{"compound": "FeBSe₃", "space_group": "R-3c, no. 167", "method": "GGA-PBE", "remark": "doubtful", "volume [Å³ per atom]": 16.8}
{"compound": "tungsten silicide", "space_group": "P4/mmm, no. 123", "expt.": "WSi2 (I4/mmm): volume = 13.48 Å³/atom (diffraction)", "method": "r2SCAN meta-GGA", "volume [Å³ per atom]": 15.8}
{"compound": "ordered In₀.₅Ga₀.₅AlSe₃", "space_group": "Cm, no. 8", "system": "ε_biax = +2.4% in the (001) plane", "method": "r2SCAN meta-GGA", "calculated band gap [eV]": 1.76}
{"compound": "aluminum orthoniobate", "space_group": "Imm2, no. 44", "system": "ε_biax = +1% in the (001) plane", "method": "GLLB-SC", "mean electron mass [electron masses]": 1.70}